Computed values

rMS-RPBEl run on Nb2Co3NiSi4 (C222) finished: average DOS within approximately ±0.4 eV of the Fermi level = 0.526 states/eV per atom, spin polarization around the Fermi energy = 6.15 %, max. atomic spin moment m_s = 0.261 μB, excess enthalpy over a mechanical mixture of I4/mmm NbNi2Si2 and I4/mmm NbCo2Si2 = 7.756 meV per atom
HISS run on Rb3MoO3F3 (R3) finished: theoretical electronic band gap = 6.57 eV
HSE06 run on BaRh2Sn (R-3m) finished: min. optical phonon freq. at Γ (imag. as negative) = 57.81 cm-1
r²SCAN run on Ta3Rh (Fm-3m) finished: theoretical density = 16.07 g/cm³, average distance from each atom to its closest neighbor = 2.788 Å, cell parameter a = 6.438 Å, avg. NN distance at the Ta site (8 neighbors) = 2.788 Å
optB88-vdW run on HgP2 (Pna21), uniaxial strain ε = -0.75% along [001] finished: ΔE vs. the undeformed cell = 0.229 meV per atom, uniaxial normal stress (compression negative) = -0.421 GPa
PBEsol run on KGeP (P63mc) finished: ΔH_f = -0.31 eV per atom
PBEsol run on Au2S (Pn-3m), at 4 GPa finished: C11 = 101.8 GPa, C12 = 102.2 GPa, C44 = -1.43 GPa
HSE06 run on hcp titanium, (10-10) in-plane biaxial strain of -1.2% finished: average DOS within approximately ±0.2 eV of the Fermi level = 0.570 states/eV per atom, mean carrier speed at the Fermi energy = 4.244 10⁵ m/s, ΔE vs. the undeformed cell = 3.264 meV per atom, average in-plane stress (tensile positive) = -2.509 GPa
HISS+SOC run on SnV2O6 (C2/c) finished: mean atomic volume = 11.2 Å³ per atom
r2SCAN+rVV10 run on manganese aluminum boride MAB phase, (001) in-plane biaxial strain of +2% finished: net magnetization = 0.21 μB/atom
OFR2 run on Nb2RuZn (P4/mmm) finished: mean atomic volume = 15.7 Å³ per atom
vdW-DF-C09 run on Cd2HgSe2S (Cm) finished: direction-averaged hole mass m_h (harmonic mean) = 0.121 m_0
PET-OMAD-S (machine-learned potential) run on MgScAu2Si2 (P-6m2) (remark: without LO-TO splitting) finished: top zone-centre optical mode = 332 cm-1
r²SCAN run on PtPdTe4 (P-3m1) finished: phonon-limited basal-plane resistivity at 300 K = 26.78 uOhm cm, c-axis resistivity due to electron-phonon scattering at 300 K = 29.36 uOhm cm, electron-phonon coupling constant λ = 0.464, average distance an electron travels between collisions at 300 K = 6.973 nm
MACE-MPA-0 (machine-learned potential) run on SrAgBi (I41md), under 1 GPa pressure (remark: without LO-TO splitting) finished: top zone-centre optical mode = 142 cm-1
MACE-MPA-0 (machine-learned potential) run on ordered HgS0.25Te0.75 (P3m1) finished: min. optical phonon freq. at Γ (imag. as negative) = 19.35 cm-1
LDA run on Co3Si (P63/mmc), +2% biaxial strain in the (10-10) plane finished: average DOS within approximately ±0.2 eV of the Fermi level = 1.166 states/eV per atom, ΔE vs. the undeformed cell = 12.74 meV per atom, average in-plane stress (tensile positive) = 10.35 GPa
HSEsol run on Ti3NbCu2 (P4/mmm), fixed Ti3NbPd2 cell (remark: doubtful: the cell isn't fully relaxed) finished: theoretical electronic band gap = 0.00 eV
LDA run on antimony selenobromide (SbSeBr) (R3m) finished: ΔH_f = -0.55 eV per atom
PBEsol run on ordered GaP0.8Sb0.2 (R3m), under 4.5 GPa pressure (remark: without LO-TO splitting) finished: top zone-centre optical mode = 391 cm-1
r²SCAN run on Ti3O (R-3c) finished: mean atomic volume = 13.6 Å³ per atom; vs measured: Ti3O (P-31c): volume 13.72 Å³/atom (diffraction)
HSE06 run on hexagonal zinc metatitanate finished: theoretical E_g^dir = 4.799 eV; vs measured: band gap 3.1 eV
HSE06 run on InGa3P3Sb (P3m1), (11-20) in-plane biaxial strain of +0.8% finished: mean atomic volume = 24.0 Å³ per atom
HSE06 run on diindium pentatelluride (In2Te5) (I4/m), (001) in-plane biaxial strain of -4.5% finished: theoretical electronic band gap = 1.22 eV